| Compound | Symmetry | Case | Functional | Result | measured |
|---|---|---|---|---|---|
| ordered Hg0.5Zn0.5Se | P1, No. 1 | neutral Se vacancy (site 3 of 4), 32 atoms per supercell | HSE | theoretical widest gap near the Fermi level 1.693 eV; theoretical gap between filled and empty levels 1.693 eV | - |
| sillimanite (Al2SiO5) | - | substitutional C on the O site (next to 1 Al and 1 Si), sublattice concentration 1/20 | HSE | theoretical widest gap near the Fermi level 3.230 eV; theoretical gap between filled and empty levels 3.230 eV; net spin moment of the cell 2 μB; largest spin moment on one atom 0.954 μB | undoped Al2SiO5 (Pnma): band gap = 9.1 eV (single crystal, XPS valence edge plus core-level electron energy loss onset) |